{"compound": "Al8Ga3InAs12", "space_group": "Cm", "method": "DFT-PBEsol", "cell volume per atom [A^3/atom]": 23.3}
{"compound": "Au4Mo", "space_group": "I4/m", "method": "DFT-PBEsol", "cell volume per atom [A^3/atom]": 16.6}
{"compound": "Be2GeSiAs4", "space_group": "I-4", "method": "DFT-PBEsol", "cell volume per atom [A^3/atom]": 19.3}
{"compound": "germanium dioxide", "space_group": "C2/m", "method": "r2SCAN+rVV10", "cell volume per atom [A^3/atom]": 9.7, "experiment": "GeO2 (P42/mnm): volume = 9.22 Å³/atom (diffraction)"}
{"compound": "ordered In0.4Al0.6As", "space_group": "Cm", "method": "DFT-HSE06", "cell volume per atom [A^3/atom]": 25.0}
{"compound": "tricobalt boride", "space_group": "Pnma", "method": "DFT-r2SCAN", "cell volume per atom [A^3/atom]": 9.2, "experiment": "volume = 9.54 Å³/atom (diffraction)"}
{"compound": "ZnCd2Se3", "space_group": "P3m1", "method": "r2SCAN+rVV10", "cell volume per atom [A^3/atom]": 26.3}
{"compound": "Sn6Pt2SrBa", "space_group": "Amm2", "method": "SevenNet-l3i5 (machine-learned potential)", "cell volume per atom [A^3/atom]": 27.5}